First-principles data

With PBEsol, we obtain for BeHg₂Zn₂Te₅ (#160) an atomic volume of 29.3 A^3/atom.
In experiments on Si (Ia-3) at ambient pressure, the volume is 18.26 Å³/atom (diffraction). Calculations on Si-III (at 1.5 gigapascals) with WC yield an atomic volume of 18.1 A^3/atom.
Measurements on unstrained CuO (C2/c) find a volume of 10.13 Å³/atom (diffraction). Calculations on CuO (#131) ((100)-plane biaxial strain: +4.5%) with HSE06 yield an atomic volume of 11.3 A^3/atom.
With MACE-MPA-0 (machine-learned potential), we obtain for Mg₂RuIn (#194) an atomic volume of 19.9 A^3/atom.
With HSE06, we obtain for L11 PtCu (R-3m) (at 6 GPa) an atomic volume of 13.3 A^3/atom.
Calculations on NbRh₂Zn (#139) with PET-OMat-S (machine-learned potential) yield an atomic volume of 15.0 A^3/atom.
With HISS, we obtain for Ti2Rh3Au (P2/m) an atomic volume of 14.4 A^3/atom.
Calculations on NaLaSe₂ (#166) with LDA yield an atomic volume of 26.9 A^3/atom.